PbCu3TeO7 (Pnma): theory against experiment

### Volume
| source | value | notes |
|---|---|---|
| measured | 12.23 Å³/atom | diffraction |
| r²SCAN | 12.27 Å³/atom | calculated |
| r2SCAN+U | 12.29 Å³/atom | calculated |